First-principles data

Within r2SCAN, the Co-Pt-Sn compound Co2PtSn4 in R-3m is found to have a volume of 18.9 Å³/atom.
PbP2O6 in P21/c was studied in r2SCAN, where its volume equals 14.2 Å³/atom. When it is measured, the volume is 13.91 Å³/atom (diffraction).
ZnIn2Te3S in P1 was studied in r²SCAN+rVV10, where its volume equals 31.0 Å³/atom.
Within r2SCAN, BaHfGe2O7 in C2 is found to have a volume of 14.4 Å³/atom.
Within r2SCAN, MgIr4ZnGa2 in P4/mmm is found to have a volume of 13.8 Å³/atom.
C20H10F8O4 in P-1 was studied in r²SCAN+rVV10, where its volume equals 10.1 Å³/atom. Experimentally, it has a volume of 11.25 Å³/atom (203 K, diffraction).
KSnCl3 in Pnma was studied in r²SCAN+rVV10, where its volume equals 27.5 Å³/atom.
the Ni-Pd-Zn compound NiPd4Zn in P4/mmm was studied in r2SCAN, where its volume equals 13.9 Å³/atom.
NbV8Mo3 in P3m1 was studied in r2SCAN, where its volume equals 14.4 Å³/atom.
Within r²SCAN+rVV10, the thallium thulium selenide TlTmSe2 in R-3m is found to have a volume of 27.7 Å³/atom.
Y2NiN2 in I4/mmm was studied in r2SCAN, where its volume equals 14.3 Å³/atom.
Within r²SCAN+U+rVV10, the rubidium manganese chloride RbMn2Cl5 in Cmcm is found to have a volume of 24.7 Å³/atom.